DFT results

Crystal & Symmetry & System & Theory & Volume [Å^3/atom] & lab value \\
\hline
tetragonal Al$_2$InZr & I$\bar{4}$m2 & - & MACE-MPA-0 (machine-learned potential) & 18.9 & - \\
MoO$_3$-II & - & +3% biaxial strain in the (001) plane & rVV10 & 13.1 & unstrained MoO3 (Pnma): volume 12.68 Å³/atom (diffraction) \\
Ti2PtAg & P4/mmm & - & EAM (force field) & 16.8 & - \\
Mn2B & I4/mcm & - & PBEsol & 8.5 & volume 9.29 Å³/atom (diffraction) \\